The (111) surface plane of face-centered cubic Ir (4.5-Å-thick slab) was studied in BLYP, where its electron work function equals 5.12 eV. Measurements on it find a work function of 5.76 eV (fcc, (111) face, listed as experimental).

Within DFT-PBEsol, the (11-20) surface plane of trigonal In2PSb [P3m1] (8.7-Å-thick slab) is found to have a specific surface energy of 0.38 J/m^2.

The (11-20) surface plane of rhombohedral PbCdTe2 (lead cadmium telluride) [R-3m] (6.7-Å-thick slab) was studied in PET-OMat-S (machine-learned potential), where its specific surface energy equals 0.30 J/m^2.

The (11-20) surface plane of trigonal Cd2AsBr [P3m1] (4.2-Å-thick slab) was studied in DFT-PBEsol, where its IP equals 5.28 eV.

Within DFT-PBE, ZrPtSi2 [Pmma] is found to have a near-Fermi-level density of states (DOS, window half-width ≈ 0.4 eV) of 0.512 states/eV per atom.

A neutral indium-on-aluminum antisite defect (site 2 of 4) in monoclinic InGaAl4N6 (indium gallium aluminum nitride) [Cm] (supercell of 36 atoms) was studied in DFT-PBEsol, where its mean radial displacement of the defect's first coordination shell (positive outward) equals 0.197 angstrom and its max. displacement of host atoms equals 0.211 angstrom.

Within HSE03, a 2D slab of SnPtS4 (tin platinum sulfide) is found to have a calculated E_g of 1.95 eV.

A 2D slab of Nb2TeSSe2 was studied in DFT (LDA), where its near-Fermi-level density of states (DOS, window half-width ≈ 0.4 eV) equals 0.537 states/eV per atom.

A neutral missing cesium atom in tetragonal CsPb2Br5 (cesium lead bromide) [I4/mcm] (pure-element reservoirs, 32-atom supercell) was studied in DFT (LDA), where its formation energy equals 5.01 eV.

A neutral missing selenium atom in antifluorite K2Se [Fm-3m] (supercell of 24 atoms) was studied in DFT (LDA), where its mean radial displacement of the defect's first coordination shell (positive outward) equals 0.079 angstrom and its max. displacement of host atoms equals 0.079 angstrom.

Within DFT (LDA), the (101) surface of KInTe2 [I4/mcm] (11.3 Å film) (remark: doubtful: it includes the strain energy of another functional's geometry) is found to have a specific surface energy of 0.41 J/m^2.

Co2Cu [P2/m] was studied in DFT-PBE, where its cell volume per atom equals 11.3 Å³ per atom.

Within DFT-PBEsol, rhombohedral Pb2SeTe [R-3m] is found to have a lattice parameter a of 4.435 angstrom, a cell length c of 21.71 angstrom, a mass per unit volume of 8.365 g/cc, a mean distance to the closest neighbouring atom of 3.102 angstrom and a shortest interatomic distance d_min of 3.067 angstrom.

Within TPSS, the (001) surface plane of monoclinic PdPtSe2S2 [P21/c] (11.3-Å-thick slab) (remark: doubtful: it includes the strain energy of another functional's geometry) is found to have a specific surface energy of 0.54 J/m^2.

Within RPBE, monoclinic GaAlO3 [C2/m] (remark: doubtful: it includes the strain energy of another functional's geometry) is found to have an enthalpy of formation of -2.21 eV atom⁻¹.

The (110) surface plane of chalcopyrite GaCuSe2 (7.8-Å-thick slab) was studied in DFT (LDA), where its specific surface energy equals 0.54 J/m^2.

Within DFT (r2SCAN), the (100) surface plane of monoclinic intermetallic Fe5Ni2 [C2/m] (8.2-Å-thick slab) (remark: doubtful: it includes the strain energy of another functional's geometry) is found to have a specific surface energy of 2.39 J/m^2.

A 2D slab of rhombohedral MnBiInTe4 (manganese bismuth indium telluride) [R3m] (2 ML) was studied in PBE+D3(BJ), where its cleaving energy equals 0.47 J/m^2.

Within hybrid DFT (HSE06), the (11-20) surface plane of trigonal CsRbTiF6 (cesium rubidium titanium fluoride) [P3m1] (12.1-Å-thick slab) is found to have a calculated E_g of 6.63 eV.

Within DFT (r2SCAN), substitutional indium on the zinc site in rhombohedral NiZnSe2 (nickel zinc selenide) [R-3m] (biaxial ε_∥ = -1.6% in (0001) ({111} in cubic indices), 1/7 substitution) is found to have a near-Fermi-level density of states (DOS, window half-width ≈ 0.4 eV) of 0.607 states/eV per atom.

A 2D slab of rhombohedral GeSb2Se2Te2 [R3m] (1L nanosheet) was studied in DFT (LDA) (remark: doubtful), where its electron affinity equals 5.35 eV.

Within PET-OMAD-S (machine-learned potential), TlInPb2I6 [Amm2] is found to have a highest phonon frequency at q = 0 for the cell used in the calculation of 101.7 cm-1 and a ΔE_mix vs. Cmcm TlPbI3 and Cmcm InPbI3 of -0.413 meV/atom.

Within optB86b-vdW, the (11-20) surface plane of δ-WN [P-6m2] (10.0-Å-thick slab) is found to have a calculated E_g of 0.00 eV.

Within DFT (r2SCAN), the (11-20) surface plane of trigonal Zn2SeTe [P3m1] (4.2-Å-thick slab) is found to have an IP of 6.04 eV.

A 2D slab of γ-GaSe [R3m] (2 ML) was studied in HSE06+D4, where its calculated E_g equals 2.33 eV. Experimentally, GaSe (R3m) has a band gap of 3.5 eV (film, doped, 1 layer, 77 K, Scanning tunnelling spectroscopy).

Substitutional barium on the yttrium site in rhombohedral YAlO3 (yttrium aluminum oxide) [R-3c] (25% Ba substitution) was studied in DFT-PBE, where its total spin moment per cell equals 0.995 μB and its maximum spin magnetic moment on a single atom equals 0.201 μB.

A neutral missing cobalt atom in B20 CoSi (in the silicon-rich limit, using a cell of 32 atoms) was studied in DFT-PBE (remark: doubtful: it includes the strain energy of another functional's geometry), where its formation energy equals 0.25 eV.

alpha-quartz SiO2 was studied in AM05, where its calculated E_g equals 5.90 eV. When it is measured, the band gap is 9.0 eV (quartz, approximate).

SnGe [P63mc] was studied in DFT (r2SCAN), where its near-Fermi-level density of states (DOS, window half-width ≈ 0.4 eV) equals 0.046 states/eV per atom.

Te substituting for Cl in a sheet of PbCl2 (4.17% Te) was studied in DFT-PBEsol (remark: doubtful), where its electron work function equals 6.44 eV.

Within DFT-PBEsol, the (010) surface plane of orthorhombic intermetallic TiAl2 [Cmmm] (6.0-Å-thick slab) is found to have a near-Fermi-level density of states (DOS, window half-width ≈ 0.2 eV) of 0.426 states/eV per atom.

The (11-20) surface plane of rhombohedral MgSnAs2 (magnesium tin arsenide) [R3m] (8.7-Å-thick slab) was studied in DFT-PBE, where its specific surface energy equals 0.46 J/m^2.